Compound  Space group  Case  Functional  Remark  Highest Γ-point phonon frequency [cm-1]  experiment
Sc6InN7  R-3m  -  PET-MAD-S 1.6 (machine-learned potential)  without LO-TO splitting  675  -
SnSiO4  C2/m  -  PBEsol  without LO-TO splitting  1141  -
LaSO  Cmce  -0.75% uniaxial strain along [100]  MACE-MPA-0 (machine-learned potential)  without LO-TO splitting  469  unstrained LaSO (Cmce): highest zone-centre phonon = 498 cm⁻¹ (powder, Raman)
PtSe2  -  ultrathin sheet, uniaxial strain of -0.5% in the sheet plane, transverse to the shortest primitive vector  PET-OMAD-S (machine-learned potential)  without LO-TO splitting  237  -
CdHg3STe3  Pmm2  +0.75% [100] uniaxial strain  PBE  without LO-TO splitting  214  -
AsGa2AlN4  Pm  -  PET-OMAD-S+D3(BJ) (machine-learned potential)  without LO-TO splitting  807  -
TeSe5  P1  -3% [001] uniaxial strain  PBEsol  without LO-TO splitting  208  -
In4SnSiO10  Amm2  -  SevenNet-0+D3(BJ) (machine-learned potential)  without LO-TO splitting  781  -
WTiC2  P-6m2  -  PBEsol  without LO-TO splitting  731  -
L12 Pt3Pb  Pm-3m  -  PET-OMAD-S (machine-learned potential)  without LO-TO splitting  155  -
FeCoPtNi  Pmmm  -  PET-OMat-S (machine-learned potential)  without LO-TO splitting  240  -
Sc4In3N7  C2/m  -  PBEsol  without LO-TO splitting  603  -